First-principles data

With PBE, we obtain for tetragonal LaScAl2O6 [I-42m] an atomic volume of 10.4 Å3/atom. Calculations on monoclinic FeMoSi2 [P2_1] ((001) in-plane biaxial strain of +1%) with PBEsol yield an atomic volume of 12.7 Å3/atom. Calculations on monoclinic ordered Mg0.5Zn0.5O [Cm] with MACE-MPA-0 (machine-learned potential) yield an atomic volume of 12.3 Å3/atom. With PBEsol, we obtain for monoclinic RuVO4 [P2_1/c] ((001) in-plane biaxial strain of -2%) an atomic volume of 8.9 Å3/atom. With rev-vdW-DF2, we obtain for B2NP [P3m1] an atomic volume of 10.8 Å3/atom. With PBEsol, we obtain for monoclinic AgCrO2 [C2/m] ((100) in-plane biaxial strain of -3%) an atomic volume of 11.2 Å3/atom. Measurements on unstrained AgCrO2 (R-3m) find a volume of 11.90 Å³/atom (diffraction). With r2SCAN+D3(BJ), we obtain for trigonal NbWSSe3 [P3m1] an atomic volume of 20.6 Å3/atom. With MACE-MPA-0 (machine-learned potential), we obtain for SnGeTe2 [Cm] an atomic volume of 30.9 Å3/atom. Calculations on tetragonal Ba2ZrTe4 [I4/mmm] ((001) in-plane biaxial strain of -0.8%) with PET-OMat-S (machine-learned potential) yield an atomic volume of 39.1 Å3/atom. With r2SCAN, we obtain for orthorhombic AgTlTe [Pnma] an atomic volume of 28.5 Å3/atom. When it is measured, the volume is 27.44 Å³/atom (diffraction). With MACE-MPA-0 (machine-learned potential), we obtain for hexagonal V2InC [P6_3/mmc] an atomic volume of 13.5 Å3/atom. With PBE, we obtain for tetragonal VAu4 [I4/m] ((110) in-plane biaxial strain of -1.2%) an atomic volume of 17.0 Å3/atom. With PBE+D3(BJ), we obtain for cubic NaMgF3 [Pm-3m] an atomic volume of 12.1 Å3/atom. In experiments on NaMgF3 (Pnma), the volume is 11.18 Å³/atom (150 K, diffraction). With Stillinger-Weber (force field), we obtain for monoclinic ordered Cd0.625Zn0.375Te [Cm] an atomic volume of 31.8 Å3/atom. Calculations on orthorhombic Pb2ZrSnO6 [Pmm2] with r2SCAN yield an atomic volume of 14.2 Å3/atom. Calculations on wurtzite GaP [P63mc] (-1% uniaxial strain along [11-20]) with SevenNet-0+D3(BJ) (machine-learned potential) yield an atomic volume of 20.1 Å3/atom. In experiments on unstrained GaP (F-43m), the volume is 20.24 Å³/atom (diffraction). Calculations on orthorhombic FeS2 with PBEsol yield an atomic volume of 13.1 Å3/atom. When it is measured, the volume is 13.61 Å³/atom (diffraction). With LDA, we obtain for trigonal CdGeN2 [P3m1] ((0001) in-plane biaxial strain of +2%) an atomic volume of 13.6 Å3/atom. With PET-OMat-S (machine-learned potential), we obtain for AuCu3-type YIn3 [Pm-3m] an atomic volume of 25.3 Å3/atom. Measurements on YIn3 (Pm-3m) find a volume of 24.33 Å³/atom (diffraction). With r2SCAN, we obtain for tetragonal ordered Sn0.5Ge0.5S [P4/mmm] an atomic volume of 22.2 Å3/atom. Calculations on cubic SrRuO3 [Pm-3m] (at 7.5 GPa) with MACE-MPA-0 (machine-learned potential) yield an atomic volume of 12.1 Å3/atom. In the lab, SrRuO3 (Pnma) at ambient pressure shows a volume of 12.08 Å³/atom (diffraction). Calculations on ZrAlC2 [P4/mmm] with PBEsol yield an atomic volume of 11.5 Å3/atom. Calculations on beta-CuBr [P63mc] with PBE yield an atomic volume of 23.4 Å3/atom. Measurements on it find a volume of 23.77 Å³/atom (diffraction). Calculations on tetragonal ordered CdTe0.5S0.5 [P-4m2] with PBE yield an atomic volume of 30.9 Å3/atom.